Simulation summary

B₂NP (P4̄m2, tetragonal), -1% uniaxial strain along [001] | GFN1-xTB (tight binding) | calculated energy gap: 2.88 eV
Ru₂CuAl (P4mm, tetragonal), on the lattice of Ag2CuAl | r2SCAN+rVV10 | calculated energy gap: 0.00 eV
Cu₅InTe (P4/mmm, tetragonal), on the lattice of Ni5InTe | HSE06 | calculated energy gap: 0.00 eV
BaSiN₂ (I4̄2d, tetragonal), +2.4% biaxial strain in the (110) plane | LDA | calculated energy gap: 2.11 eV [experimental value: unstrained BaSiN2 (Cmce): optical gap = 4.1 eV (roughly, at an unstated temperature)]